Simulation summary

| Crystal | Symmetry | Functional | Vertical energy gap from the conduction band edge to the next band up [eV] | Smallest separation ΔE<sub>min</sub> to the next band for near-edge hole states [eV] | m<sub>h</sub>* along the lightest direction [m_e] | Maximum eigenvalue of the hole effective-mass tensor [m_e] | Splitting between the spin-up and spin-down valence band maxima [eV] | Energy separation to the next band at the valence band maximum [eV] | experimental value |
|---|---|---|---|---|---|---|---|---|---|
| MgAl<sub>2</sub>GeN<sub>4</sub> | I-42m, no. 121 | r2SCAN | 0.15 | 0.00 | 1.99 | 2.00 | 0.00 | 0.00 | - |
| HfZrS<sub>6</sub> | Pm, no. 6 | r²SCAN+rVV10 | 0.71 | 0.00 | 0.44 | 4.63 | 0.00 | 0.17 | - |
| TlGaTe2 | I4/mcm | r2SCAN | 1.02 | 0.31 | 0.41 | 4.14 | 0.00 | 0.34 | hole mass 0.73 m_e (Hall effect analysis) |
| Sn<sub>3</sub>WO<sub>6</sub> | C2/c, no. 15 | r²SCAN+rVV10 | 0.23 | 0.00 | 3.30 | 14.23 | 0.00 | 0.30 | - |
| LuInO<sub>3</sub> | P6<sub>3</sub>cm, no. 185 | r2SCAN | 1.25 | 0.00 | 1.55 | 4.54 | 0.00 | 0.07 | - |
| CaBi<sub>4</sub>O<sub>9</sub> | P2/c, no. 13 | r2SCAN | 0.32 | 0.00 | 1.78 | 6.93 | 0.00 | 0.03 | - |
| RbAlP | C2/m, no. 12 | r2SCAN | 1.15 | 1.12 | 0.25 | 2.04 | 0.00 | 1.33 | - |
| fluorapatite (pentacalcium fluoride triphosphate) | - | r2SCAN | 0.65 | 0.00 | 6.94 | 15.54 | 0.00 | 0.08 | - |